DFT results

CoPt$_2$Be [#123] / GGA-PBE / formation energy: -0.41 eV per atom
PdP2 [C2/c] / r²SCAN / formation energy: -0.45 eV per atom
RhPdAs [#129] / r2SCAN+rVV10 / formation energy: -0.49 eV per atom
LiMn$_2$Br$_2$Cl$_4$ [#1] / r2SCAN+rVV10 / formation energy: -1.51 eV per atom
Cu$_2$FeVO$_4$ [#12] / r2SCAN+U / formation energy: -1.53 eV per atom
MnPdP [#189] / r²SCAN / formation energy: -0.54 eV per atom
MgVO$_2$ [#166] / GGA-PBE / formation energy: -2.04 eV per atom
KTl2NbTe4 [I-42m] / r2SCAN+rVV10 / formation energy: -0.57 eV per atom
MgZr$_2$OsCu$_2$ [#164] / r²SCAN / formation energy: -0.27 eV per atom
NaYCl$_4$ [#13] / r2SCAN+rVV10 / formation energy: -2.51 eV per atom
Fe$_3$VO$_6$ [#8] / r2SCAN+U+rVV10 / formation energy: -1.86 eV per atom
KNaCuAs [#51] / r²SCAN / formation energy: -0.42 eV per atom
vulcanite CuTe / HSE / formation energy: -0.14 eV per atom [lab value: formation enthalpy = -23.19 kJ/mol (powder, 298 K, high-speed emf)]
CuMnO$_3$ [#204] / r²SCAN / formation energy: -1.41 eV per atom
LaAc$_3$Fe$_4$O$_{12}$ [#6] / r2SCAN+U / formation energy: -2.85 eV per atom
Sb$_2$O$_2$(SO$_4$) [#5] / GGA-PBE / formation energy: -1.30 eV per atom